ZrTaTi2Si4 (space group Pm); r2SCAN; mean distance from the Ta site to its 7 nearest neighbours 2.646 Å
NbV<sub>6</sub> (space group R-3); r2SCAN; density 6.770 g/cm³; mean distance to the nearest neighbour 2.530 Å; lattice constant a 11.31 Å; lattice constant c 2.647 Å; mean distance from the V site to its 8 nearest neighbours 2.619 Å
MoZr<sub>3</sub>Si<sub>2</sub> (space group Fmm2); MACE-MPA-0 (machine-learned potential) (remark: without LO-TO splitting); highest zone-center phonon 239 cm⁻¹
TiSnS<sub>2</sub>Se<sub>2</sub> (space group C2); HSE06; calculated smallest direct gap 2.422 eV
BaV2As2O11 (space group R-3m); HSE06; formation energy -1.94 eV per atom
TaCo2B4 (space group Immm); r2SCAN; electron-phonon coupling constant λ 0.155; electrons' mean free path at 300 K 17.93 nm
Al<sub>2</sub>LiTi<sub>3</sub> (space group Cmmm); PET-OMAD-S (machine-learned potential); formation energy -0.14 eV per atom
InAgTiMg (space group P4mm); HSE06; calculated band gap 0.00 eV
Ni<sub>5</sub>V (space group Cmmm); PBEsol; formation energy -0.18 eV per atom
Zr3SSe3Te2 (space group P3m1); r2SCAN; density of states within about 0.2 eV of the Fermi level 0.174 states/eV per atom
Al<sub>2</sub>GaScN<sub>4</sub> (space group P4mm), pressurized to 4 GPa; M08-HX; calculated band gap 4.67 eV
Al<sub>2</sub>W<sub>3</sub>Ti<sub>3</sub>C<sub>4</sub> (space group P3m1); LDA; density of states within about 0.4 eV of the Fermi level 0.388 states/eV per atom
CdGe<sub>2</sub>Sn<sub>3</sub>Se<sub>6</sub> (space group C2/m); PET-OMAD-S (machine-learned potential) (remark: doubtful: the cell and its end members may not have kept one structure); energy of mixing from CdSnSe2 and GeSnSe2 in the P4/mmm structure 0.004 meV/atom
AlGa<sub>2</sub>InAs<sub>4</sub> (space group Pmm2), biaxially strained by +1.6% in the (100) plane; M08-HX; calculated smallest direct gap 3.479 eV
GaTi<sub>3</sub>N<sub>2</sub> (space group P6<sub>3</sub>/mmc); PBEsol; formation energy -1.53 eV per atom
monoclinic MgCu₂SiTe₃Se (space group Cm); r²SCAN+SOC; hole mass (harmonic mean over directions) 0.271 m_e
HfSnS4 (space group P3m1), -1.5% biaxial strain in the (0001) plane; HSE06+D3(BJ); calculated band gap 1.87 eV
RhYTe (space group F-43m); SCAN+rVV10; hole mass (harmonic mean over directions) 0.130 m_e
δ-TaNO, biaxially strained by -3% in the (001) plane; LC-ωPBE; volume 12.6 Å³ per atom; vs experiment: unstrained TaNO (P21/c): volume = 10.66 Å³/atom (diffraction)
Pt (space group I4/mmm); LDA; volume 14.8 Å³ per atom; vs experiment: Pt (Fm-3m): volume = 15.08 Å³/atom (diffraction)
Zn<sub>2</sub>MgSr (space group R3m); r2SCAN; resistivity from phonons at 300 K (in the basal plane) 14.98 μΩ cm; resistivity from phonons at 300 K (along c) 36.66 μΩ cm; electron-phonon coupling constant λ 0.457; electrons' mean free path at 300 K 8.159 nm
ScY<sub>3</sub>Ge<sub>4</sub> (space group Cm); PBEsol; bulk modulus 89 GPa
B<sub>5</sub>N<sub>4</sub>As (space group I-4m2); HSE06; calculated band gap 0.75 eV
In4NP2As (space group Pm); GFN1-xTB (tight binding); bulk modulus 62 GPa